| crystal | space group | measured | method | remark | enthalpy of formation [eV per atom] |
|---|---|---|---|---|---|
| rock-salt MgS | Fm-3m | formation enthalpy -351 kJ/mol, or -1.82 eV/atom (rock-salt, 298 K) | optB86b-vdW | - | -1.56 |
| CeMoO4Cl | Pc | - | SCAN | - | -2.74 |
| alpha-P4S3 | Pnma | formation enthalpy -37 kcal/mol (298 K) | PET-OMat (a learned potential that was trained on PBE), at its own relaxed structure and not DFT's | - | -0.14 |
| Li2ZrF6 | P-31m | - | rVV10 | - | -3.58 |
| zinc-blende AlSb | - | formation enthalpy -50.2 kJ/mol, or -0.26 eV/atom (zincblende, 300 K) | DFT (LDA) | - | -0.15 |
| β-GeS2 | P21/c | formation enthalpy -125 kJ/mol (at 298 K, by fluorine bomb calorimetry) | PBE+D3 | - | -0.33 |
| NbMn2 Laves phase | - | formation enthalpy -45.04 kJ/mol (C14 Laves, MgZn2-type, 298 K, drop isoperibolic calorimetry in Ni bath) | RPBE | - | -0.15 |
| Pb5Ge3O11 | P3 | - | DFT (r2SCAN) | - | -1.55 |
| Eu3Sb4S9 | Pnma | - | r2SCAN+D3 | - | -1.16 |
| alpha-USi2 | - | formation enthalpy -129.7 kJ/mol (tetragonal, 298 K) | PET-OMATPES (a learned potential that was trained on r2SCAN), at its own relaxed structure and not DFT's | - | -0.38 |
| alpha-GaN | - | formation enthalpy -130 kJ/mol (a quantity whose measured values have been debated) | BEEF-vdW, with its ensemble's spread | - | -0.40 |
| CsCl-type ScAg | - | formation enthalpy -52.5 kJ/mol | rVV10 | - | -0.28 |
| Na2ZnSn2S6 | Fdd2 | - | r2SCAN+D3 | - | -0.86 |
| Sm2Mn3Sb4S12 | C2/m | - | PBE+D3 | D3 may have made this false | -0.89 |
| inverse spinel MgIn2S4 | Imma | - | revPBE+D3 | - | -0.92 |
| Mo2BC | Cmcm | - | RPBE | - | -0.24 |